DFT results

Al2O2ClF [P21]; r2SCAN+rVV10; ρ: 2.21 g/cm³; ΔE vs. competing phases: 155 meV atom⁻¹; atomisation energy per atom: 5.56 eV/atom
HfNi2ZnAl4 [I4/mmm]; r²SCAN; net magnetic moment μ: 0.00 μB per atom
scotlandite (PbSO3); GGA-PBE; ρ: 6.16 g/cm³; ΔE vs. competing phases: 84 meV atom⁻¹; atomisation energy per atom: 4.34 eV/atom [experimental value: density = 6.37 g/cm³ (scotlandite, monoclinic, directly measured)]
Mn3Fe5Co8 [R-3m]; r²SCAN; net magnetic moment μ: 2.31 μB per atom
Y2O2Se [P-3m1]; GGA-PBE; net magnetic moment μ: 0.00 μB per atom
spinel CoCr2O4 [Fd-3m]; r2SCAN+U+rVV10; computed bandgap energy: 2.64 eV [experimental value: band gap = 2.5 eV (single crystal, 10 K, optical conductivity onset from reflectivity)]
CuCl [P42/m]; r2SCAN+rVV10; ρ: 4.28 g/cm³; atomisation energy per atom: 3.26 eV/atom [experimental value: CuCl (F-43m): cohesive energy = 143 kcal/mol; CuCl (γ, zincblende, F-43m): density = 4.14 g/cm³]
CuAl2PN4 [I-4]; r2SCANh; computed bandgap energy: 3.32 eV
Os2Pt2H [P-3m1]; r2SCAN+rVV10; volume: 12.7 Å³ per atom
K3N2O2(N3) [P-1]; r²SCAN; E_form: -0.56 eV/atom
BaSe3 [P-421m]; r2SCAN+rVV10; net magnetic moment μ: 0.00 μB per atom
Li5GaO4 [Pmmn], start: r²SCAN; G0W0 from r2SCAN; minimum direct G0W0 band gap (r2SCAN starting point): 7.06 eV; Eg,dir − Eg (G0W0 on r2SCAN): 0.00 eV
TiSnS3 [Pnma]; HSE; computed bandgap energy: 0.87 eV
CsBiTe2 [R-3m]; HSEsol; E_form: -0.68 eV/atom
BePdF6 [P1]; r²SCAN; E_form: -2.14 eV/atom
Cs3Ca3H2Br7 [P4/mmm]; r2SCAN+rVV10; volume: 32.1 Å³ per atom
PrAu2Si2 [I4/mmm]; GGA-PBE; E_form: -0.63 eV/atom
Sc2ZnGa [Fm-3m]; r²SCAN; net magnetic moment μ: 0.00 μB per atom
BaFe3GaS7 [P1]; r²SCAN; volume: 22.6 Å³ per atom
CoNiGe2 [P21/m]; r²SCAN; net magnetic moment μ: 0.00 μB per atom
Ba2H2O [P-3m1]; r2SCAN+rVV10; volume: 20.1 Å³ per atom
Mg3V2O5 [R-3m]; r²SCAN; highest magnetic moment on any atom: 2.13 Bohr magnetons; saturation magnetic polarisation Js: 0.00 T; energetic preference for ferromagnetism over the lowest-lying alternative ordering: -324 meV per magnetic atom
VPSe3 [R-3], metal: Li, role: cathode; r2SCAN+rVV10; mean Li half-cell voltage on discharge to 1.5 V: 1.94 V; gravimetric Li capacity (1.5 V lower cut-off): 504 mAh/g; volume expansion on discharge to 1.5 V vs. Li metal: 68 %
SrNiF6 [R-3]; r2SCAN+U; E_form: -2.62 eV/atom
Tl3BiTe3 [R3c]; r2SCAN+rVV10; volume: 33.9 Å³ per atom
Li3Co2GaO6 [P-3m1]; r2SCAN+U; net magnetic moment μ: 0.00 μB per atom
LiCaBO3 [P63/m], compare: elements; GGA-PBEsol; V_PBEsol: 11.30 Å³ per atom; PBEsol formation energy: -2.690 eV/atom [experimental value: LiCaBO3 (Pbca): volume = 10.30 Å³/atom (diffraction)]
D03 Fe3Al; GGA-PBE; E_form: -0.19 eV/atom [experimental value: formation enthalpy = -78 kJ/mol (assessed experimental data)]
BaGdAu2Ge2 [P-3m1]; r²SCAN; computed bandgap energy: 0.00 eV
RaCeF6 [R-3m]; r²SCAN; volume: 17.5 Å³ per atom
Li4Ni3GaGe2 [R-3m]; r²SCAN; net magnetic moment μ: 0.00 μB per atom
ThPtGa [P-62m]; r²SCAN; volume: 21.2 Å³ per atom